| formula | symmetry | case | experiment | functional | remark | result |
|---|---|---|---|---|---|---|
| Hf5AgIn4 | P4/mmm | - | - | HSE06 | - | DOS near E_F (about ±0.2 eV) 0.406 states/eV per atom |
| tetragonal ordered Mg2Ga0.5In2.5 | P4/mmm | - | - | r²SCAN | - | DOS near E_F (about ±0.2 eV) 0.351 states/eV per atom |
| Mo2Ga2C | P63/mmc | +0.8% uniaxial strain along [0001] | - | PBEsol | - | DOS near E_F (about ±0.2 eV) 0.394 states/eV per atom; E_strained − E_unstrained 0.932 meV/atom; uniaxial stress (+ tensile, − compressive) 2.241 GPa |
| MgIrSn2 | Cmcm | - | - | LDA | - | DOS near E_F (about ±0.2 eV) 0.297 states/eV per atom |
| monoclinic CoFe2Mn3 | P2/m | with the lattice vectors of Fe2CoPt3 | - | r²SCAN | - | DOS near E_F (about ±0.2 eV) 0.579 states/eV per atom; spin polarisation in the vicinity of the Fermi level -53.64 %; maximum atom-resolved spin moment 3.842 μ_B |
| Ta3WS6 | R3 | - | - | HSE06 | - | DOS near E_F (about ±0.2 eV) 0.403 states/eV per atom |
| B2 AlFe | - | biaxially strained by +1.6% in the (111) plane, cell otherwise fixed | unstrained AlFe (Pm-3m): ordered moment = 0 μB (for Fe) | PBEsol | - | DOS near E_F (about ±0.2 eV) 1.139 states/eV per atom; mean Fermi speed 3.023 10⁵ m/s; spin polarisation in the vicinity of the Fermi level -75.90 %; maximum atom-resolved spin moment 0.762 μ_B; E_strained − E_unstrained 8.467 meV/atom; mean in-plane stress (negative in compression) 7.035 GPa |
| Eu2Zn7Al | P-4m2 | -1% uniaxial strain along [110] | - | PBEsol | doubtful | DOS near E_F (about ±0.2 eV) 1.167 states/eV per atom; spin polarisation in the vicinity of the Fermi level 54.25 % |
| hexagonal CaSiZn | P63/mmc | - | - | HSE06 | - | DOS near E_F (about ±0.2 eV) 0.106 states/eV per atom |
| monoclinic GeSc4Se2Si | P2/m | - | - | PBEsol | - | DOS near E_F (about ±0.2 eV) 0.253 states/eV per atom |
| orthorhombic CaGaLaPb | Amm2 | - | - | vdW-DF3-opt1 | - | DOS near E_F (about ±0.2 eV) 0.590 states/eV per atom; mean Fermi speed 3.051 10⁵ m/s |
| NbZn2In | P4/mmm | - | - | PBEsol | - | DOS near E_F (about ±0.2 eV) 0.242 states/eV per atom; mean Fermi speed 6.720 10⁵ m/s; shear modulus (VRH average) 75.87 GPa; isotropic Young's modulus in the Voigt–Reuss–Hill (VRH) scheme 190.2 GPa; second-order elastic constant C11 219.0 GPa; second-order elastic constant C12 96.19 GPa |
| Nb6CuAsP | P-6 | - | - | r²SCAN | - | DOS near E_F (about ±0.2 eV) 0.846 states/eV per atom |
| orthorhombic ordered NaSi0.75Ge0.25 | Pmm2 | - | - | r²SCAN-L | - | DOS near E_F (about ±0.2 eV) 0.272 states/eV per atom |
| rhombohedral CoPd5 | R32 | biaxially strained by -3% in the (0001) plane, cell otherwise fixed | - | TASK | - | DOS near E_F (about ±0.2 eV) 0.906 states/eV per atom; spin polarisation in the vicinity of the Fermi level -70.94 %; maximum atom-resolved spin moment 2.353 μ_B |
| tetragonal Al2CoCuRu | P4mm | +5.4% [001]/[100] shear strain | - | LDA | - | DOS near E_F (about ±0.2 eV) 0.707 states/eV per atom |